Computed values

Task: estimate the r2SCAN result for Eu1 Ge1 Pt1 Zn2 [I4mm, #107].
Answer: largest atom-resolved magnetic moment 6.74 μB, μ_0M_s 0.00 T, absolute spin polarisation at the Fermi level 0.0 % and energy by which FM order is favored over the best competing order -5 meV per magnetic atom

Q: What does PBE give for NpPd2Si2 [I4/mmm]?
A: The largest atom-resolved magnetic moment is 3.53 μB, the μ_0M_s is 0.00 T, the absolute spin polarisation at the Fermi level is 0.0 % and the energy by which FM order is favored over the best competing order is -38 meV per magnetic atom.

Task: estimate the r2SCAN+U result for monoclinic BaMo$_2$O$_4$ [C2/m, No. 12].
Answer: largest atom-resolved magnetic moment 1.73 μB, μ_0M_s 0.00 T and energy by which FM order is favored over the best competing order -122 meV per magnetic atom

Task: estimate the r2SCAN+rVV10 result for trigonal NiTi$_2$N$_3$ [P$\bar{3}$m1, No. 164].
Answer: largest atom-resolved magnetic moment 1.47 μB, μ_0M_s 0.00 T, absolute spin polarisation at the Fermi level 0.0 % and energy by which FM order is favored over the best competing order -30 meV per magnetic atom

Experiment gives CuFeS2 (I-42d) an ordered moment of 3.23 μB (chalcopyrite, tetragonal, for Fe, 300 K, powder neutron diffraction).
Q: What does r2SCAN+rVV10 give for chalcopyrite CuFeS$_2$?
A: The largest atom-resolved magnetic moment is 3.34 μB, the μ_0M_s is 0.00 T and the energy by which FM order is favored over the best competing order is -400 meV per magnetic atom.

Q: What does r2SCAN give for rhombohedral CrRh$_2$VO$_6$ [R3, No. 146]?
A: The largest atom-resolved magnetic moment is 2.40 μB, the μ_0M_s is 0.57 T and the energy by which FM order is favored over the best competing order is 6 meV per magnetic atom.

Task: estimate the r2SCAN result for MnAs8Te [Cmc21].
Answer: largest atom-resolved magnetic moment 4.09 μB, μ_0M_s 0.00 T and energy by which FM order is favored over the best competing order -379 meV per magnetic atom

Q: What does r2SCAN give for triclinic Mn$_3$O$_2$(SO$_4$)$_2$ [P$\bar{1}$, No. 2]?
A: The largest atom-resolved magnetic moment is 3.92 μB, the μ_0M_s is 0.00 T and the energy by which FM order is favored over the best competing order is -8.3 meV per magnetic atom.